DFT results

Ba₂OsH₆ (barium osmium hydride) [Fm-3m] by r2SCAN => formation energy per atom -0.65 eV/atom
Ti₅Ge₃ (titanium germanide) [P6₃/mcm] by r2SCAN => mean atomic volume 16.0 A^3/atom; vs experimental value: volume 16.06 Å³/atom (diffraction)
H|Ge4|H with 5.5×10¹² holes per cm² by Quantum ESPRESSO (PBE, charged gate) => ΔE_g (Stark) -34 meV, gate bias -0.169 V
Y-Sc-Ni compound YScNi₂ [Fm-3m], (211)-oriented surface, NSP calculation by PBE => work function φ 3.18 eV
Be-doped BP (10^19.7 cm⁻³) grown at 1100 °C with an anion share of 0.29 by HSE (25% exact exchange, 33% in cubic BN) => acceptor energy level 0.0820 eV
⅔ H + ⅓ Sb on Ge(111) at +0.5% strain by VASP (PBE) => energy of grafting -0.182 eV per site
BaTeO₃ [P2₁/m] by r²SCAN+rVV10 => formation energy per atom -2.15 eV/atom
TiN metal gate on 1.8 nm of HfO₂ over 0.7 nm of SiO₂ with 1 aluminum atom(s) in the capping plane and with 3 oxygen-plane and 4 contact-plane sites vacant by our DFT code (r²SCAN) => V_T 0.0253 V, log10(J_G) -2.70 A/cm², effective work function 4.23 eV
Cs-Pd-Bi compound CsPd₃Bi₂ [P6/mmm], (11-21)-oriented surface by r²SCAN+rVV10 => surface energy per unit area 0.45 J/m^2
K2Se2S [Cmc21] by HSE06 => theoretical minimum vertical gap between the valence and conduction bands 2.02 eV
SrSmAl4 [F-43m] by r2SCAN (remark: 4f levels left out) => theoretical energy band gap 0.00 eV
WSe₂ doped to 10^17.1 cm⁻³ with niobium, grown at 600 °C in 10^−3.5 bar of hydrogen with the anion chemical potential a fraction 0.3 of the way from the anion-poor to the anion-rich limit, and subsequently annealed at 425 °C by our DFT code (r²SCAN) (remark: an upper limit) => decimal logarithm of the compensation charge density in cm⁻³ 12
NaLiTiF6 [P312] by r²SCAN+rVV10 => formation energy per atom -3.51 eV/atom
Na-Li-Au compound Na₂LiAu₃ [P6₃/mmc] by r2SCAN => mean atomic volume 19.2 A^3/atom
Heusler InAu₂U by r2SCAN => magnetic moment 0.00 μB/atom
DyCoSi3 [I4mm] by r2SCAN => mean atomic volume 15.4 A^3/atom
CoSr₂SbO₆ [P-1] by r²SCAN+U => mean atomic volume 12.4 A^3/atom
Cs₃GdO₃ (cesium gadolinium oxide) [C2/m] by r2SCAN => largest atomic magnetic moment 6.78 Bohr magnetons, magnetisation μ_0M 0.00 T, FM stabilisation energy against the most favourable competing order -1 meV per magnetic atom
Sr3CaTiO6 [R-3c] by r2SCAN => theoretical minimum vertical gap between the valence and conduction bands 3.55 eV
ThIrGe3 [Cmmm] by r²SCAN+rVV10 => calculated density 10.67 g/cm^3, E_compound − E_competing phases 42 meV atom⁻¹, E_coh per atom 5.89 eV/atom, DOS at the Fermi level 0.30 per eV per atom
K₂NaLu₃O₆ (potassium sodium lutetium oxide) [C2/m] by r2SCAN => calculated density 6.78 g/cm^3, E_compound − E_competing phases 25 meV atom⁻¹, E_coh per atom 5.71 eV/atom
MgMo2O7 [P21/c] by r2SCAN => mean atomic volume 15.8 A^3/atom; vs experimental value: volume 15.68 Å³/atom (diffraction)
BaLa₃Al₄Ge₂ (barium lanthanum aluminum germanide) [Amm2], (001)-oriented surface by PET-MAD, on a structure that it relaxed and DFT didn't => N adsorption energy from a machine-learned potential (structure relaxed with the same potential) -1.05 eV
zinc-blende GaP [F-43m] by r2SCAN => mean atomic volume 20.3 A^3/atom; vs experimental value: volume 20.24 Å³/atom (diffraction)